1. K2Ba(O2)2 [I4/mmm]: DD-RSH-CAM with spin-orbit coupling computed band-gap energy 2.88 eV
2. Zn3HfO5 [Pc]: DFT (r2SCAN) computed band-gap energy 1.52 eV
3. palladium titanium fluoride (PdTiF$_6$) [No. 225]: hybrid DFT (HSE06) computed band-gap energy 4.39 eV
4. Mn-Pt-Al compound Mn$_2$Pt$_2$Al [No. 139]: DFT (r2SCAN) computed band-gap energy 0.00 eV
5. B20 RuGe [P213]: DFT (r2SCAN) computed band-gap energy 0.18 eV; vs measured: band gap 0.15 eV (B20 cubic, ceramic, electrical resistivity)
6. manganese titanium oxide (MnTiO$_4$) [No. 109]: hybrid DFT (HSE06) computed band-gap energy 2.18 eV
7. ilmenite AgSbO3 [R-3]: DFT (r2SCAN) computed band-gap energy 0.67 eV; vs measured: band gap 2.5 eV (ilmenite, ceramic, 300 K, spectroscopic ellipsometry)
8. barium copper nitride (BaCu$_4$N$_2$) [No. 166]: DFT (r2SCAN) computed band-gap energy 0.39 eV
9. WAlCN [No. 186]: hybrid DFT (HSE06) computed band-gap energy 0.90 eV
10. InSi$_3$N$_5$ [No. 33]: DFT (r2SCAN) computed band-gap energy 2.87 eV
11. copper gallium oxide (Cu$_5$GaO$_4$) [No. 1]: DFT (r2SCAN) computed band-gap energy 0.00 eV
12. Cs-Zn-Bi compound CsZnBi [No. 63]: hybrid DFT (HSE06) computed band-gap energy 0.92 eV
13. beryllium indium oxide (Be$_3$In$_2$O$_4$) [No. 35]: DFT (r2SCAN) computed band-gap energy 0.00 eV
14. PSe$_2$ [No. 4]: hybrid DFT (HSE06) computed band-gap energy 1.67 eV
15. lithium magnesium hydride (LiMgH$_3$) [No. 12]: DFT (r2SCAN) computed band-gap energy 3.84 eV
16. iron zirconium fluoride (FeZrF$_6$) [No. 2]: r2SCAN+U computed band-gap energy 3.22 eV